First-principles data

## TaSi₄C₅ (Cm, monoclinic)
r²SCAN results
remark: doubtful: it includes the strain energy of another functional's geometry
E_f: 0.62 eV per atom

## Ga₂AlAsP₄ (Amm2, orthorhombic)
r²SCAN results
calculated Eg: 0.00 eV

## ScAuAg₂ (P4mm, tetragonal)
r²SCAN results
E_f: -0.39 eV per atom

## IrRhSn₄ (P4/mmm, tetragonal)
r²SCAN results
mass per unit volume: 9.959 g/cm^3
mean distance to the closest neighbouring atom: 2.751 Å
a: 4.491 Å
length of lattice vector c: 6.365 Å
average Rh-site bond length (8 nearest neighbors): 2.750 Å

## CaC2-type BaO₂, -4.5% isotropic strain within the (110) plane
HSE06 results
a: 3.783 Å
length of lattice vector c: 6.550 Å
mass per unit volume: 6.018 g/cm^3
mean distance to the closest neighbouring atom: 1.819 Å
min. Ba–1NN distance: 2.548 Å
distance from Ba to its farthest first-shell neighbor: 2.870 Å
experiment: unstrained BaO2 (tetragonal, I4/mmm): a = 5.351 Å, density = 5.43 g/cm³

## Ti₆PtAu (Pm-3, cubic)
MS-B86bl results
density of electronic states g(E) within roughly 0.2 eV on either side of the Fermi level: 1.096 states/eV per atom

## ordered CdSe₀.₅S₀.₂₅Te₀.₂₅ (Pm, monoclinic)
PET-OMat-S (machine-learned potential) results
frequency of the lowest Γ-point optical mode (negative values denote imaginary frequencies): 28.50 cm⁻¹

## In₂S₂Te (I4₁md, tetragonal)
r²SCAN results
conduction-band effective mass: 0.25 m_e

## ordered Hg₀.₆Zn₀.₄S₀.₂Te₀.₈ (Cm, monoclinic)
optB88-vdW results
volume per atom: 32.1 Å³/atom

## KRuF₆ (P312, trigonal)
HSE06 results
net magnetic moment μ: 0.38 μB per atom

## K₂AuI (Fm-3m, cubic)
SCAN+rVV10 results
volume per atom: 33.8 Å³/atom

## CoMo (Pm-3m, cubic)
SCAN results
remark: not the ground state
net magnetic moment μ: 1.16 μB per atom

## Ru2Cu (I4/mmm), on the lattice of Ru2Pt
r²SCAN results
density of electronic states g(E) within roughly 0.2 eV on either side of the Fermi level: 0.889 states/eV per atom
Fermi velocity averaged over the Fermi surface: 4.861 10⁵ m/s
ħω_p (directional average): 6.730 eV
intraband plasma frequency ωp (E ∥ ab): 7.327 eV
c-axis unscreened plasma energy: 5.340 eV
direction-averaged ρλ: 6.053 10⁻¹⁶ Ω m²

## SnSSe (I4₁md, tetragonal), [110] axis strained by +1.5%, remaining dimensions unchanged
HSE06 results
calculated Eg: 1.44 eV
experiment: SnSSe (alloy, P-3m1): band gap = 1.59 eV (nanostructure, diffuse reflectance)

## In3GaAlP5 (Cm), at 2 GPa
r²SCAN results
remark: without LO-TO splitting
highest phonon wavenumber at q = 0 (without LO–TO splitting): 439 cm⁻¹

## 2H-ZnS, under uniaxial strain of -1.2% in the [11-20] direction
M06-SX results
calculated min. direct gap: 3.547 eV
experiment: unstrained ZnS (2H, P63mc): band gap = 3.91 eV (2 K, gap at Gamma)